compound	space group	system	method	volume [Å³ per atom]	experiment
Bi1 Ga2 Sr1	P4/mmm, tetragonal	-	PET-MAD-S 1.6 (machine-learned potential)	26.4	-
HP-bismuth trioxide	-	-1.6% isotropic strain within the (0001) plane	PET-OMat-S (machine-learned potential)	16.3	unstrained Bi2O3 (P-421c): volume 16.88 Å³/atom (diffraction)
C2 Ta1 V1	R3̄m, rhombohedral	-	rev-vdW-DF2	10.1	-
In3 Mo2 Sb1	Fmm2, orthorhombic	-	SOGGA11	21.8	-